DFT results

PBEsol gives a Ba dopant on a K site (BaK) (6-fold site) in K4P2Pt (space group R-3m, rhombohedral) (sublattice concentration 1/16) (remark: doubtful: a missing or small moment may come from starting with too little spin, or none) an electronic DOS in a window of about ±0.4 eV centered on the Fermi energy of 0.640 states/eV per atom.
PBEsol gives a Co6Ti5Zn(001) slab (space group Immm, orthorhombic) (thickness t = 6.2 Å) a mean NN distance of 2.427 Å, a separation of the film's two opposite outermost atomic planes of 4.371 Å and a shortest interatomic contact of 2.357 Å.
PBEsol predicts that BaIrO3 (space group P6_3mc, hexagonal) has a cell volume per atom of 14.5 Å³ per atom. Experiment gives BaIrO3 (Pm-3m) a volume of 13.79 Å³/atom (diffraction).
HSE06 gives a neutral S interstitial in Nb2CuCS2 (space group P3m1) (24-atom cell) an electronic DOS in a window of about ±0.4 eV centered on the Fermi energy of 0.184 states/eV per atom.
r²SCAN+SOC gives the (0001) surface of Sr3RhN3 (space group P63/m) (7.9 Å film) an electronic DOS in a window of about ±0.2 eV centered on the Fermi energy of 0.798 states/eV per atom.
HSE06+D3(BJ) gives a neutral Se monovacancy (VSe) (site 4 of 4) in NbReSe8W2 (space group Imm2, orthorhombic) (24 atoms per supercell, pure elements as reference) (remark: doubtful: it includes the strain energy of another functional's geometry) an energy of formation of 3.68 eV.
r²SCAN gives a neutral Sr monovacancy (VSr) in BaSiSr (space group F-43m, cubic) (supercell of 24 atoms) an average outward breathing displacement of the defect's nearest neighbours of 0.171 Å and a largest displacement magnitude among host-lattice atoms of 0.205 Å.
TM gives a GeMoZr(010) slab (space group Pnma, orthorhombic) (thickness t = 7.1 Å) (remark: doubtful: it includes the strain energy of another functional's geometry) a specific surface energy of 2.65 J m⁻².
HSE06 predicts that Cu substituting for Mg in MgGeAs2 (space group I-42d) (1 in 8) has a computed width of the largest electronic gap close to EF of 1.252 eV and a computed energy of the lowest unoccupied state relative to the highest occupied state of 0.000 eV.
HSE06+D3(BJ) gives a sheet of HfTi2Te6 (space group P-31m) (2 layers) (remark: doubtful) a vacuum work function of 4.77 eV.
LDA gives a neutral Ga-on-P antisite (GaP) (next to 2 Ga and 2 In) in Ga2InP3 (space group P2, monoclinic) (24 atoms per supercell, pure elements as reference) (remark: doubtful: it includes the strain energy of another functional's geometry) an energy of formation of 1.83 eV.
GAM gives a Hg dopant on a Zn site (HgZn) in Ir3Zn2 (space group R-3m, rhombohedral) (sublattice concentration 1/14) an electronic DOS in a window of about ±0.4 eV centered on the Fermi energy of 0.790 states/eV per atom.
r²SCAN gives a neutral Ga-on-Zn antisite (GaZn) (site 1 of 3) in Ga3GeSr2Zn4 (space group C222, orthorhombic) (supercell of 30 atoms) an electronic DOS in a window of about ±0.4 eV centered on the Fermi energy of 0.311 states/eV per atom.
PET-OMAD-S (machine-learned potential) predicts that a neutral In monovacancy (VIn) (site 3 of 5) in As3GaIn5P3 (space group Cm, monoclinic) (36 atoms per supercell, pure elements as reference) has an energy of formation of 3.53 eV.
r²SCAN+SOC predicts that a neutral Pt-on-Ge antisite (PtGe) in GePtSc (space group Pnma, orthorhombic) (24 atoms per supercell, pure elements as reference) (remark: doubtful: it includes the strain energy of another functional's geometry) has an energy of formation of 0.61 eV.
MACE-MPA-0 (machine-learned potential) predicts that a Rh dopant on a Co site (RhCo) in CoGaSc2 (space group P4/mmm, tetragonal) (sublattice concentration 1/8) has a substitutional energy of -1.20 eV.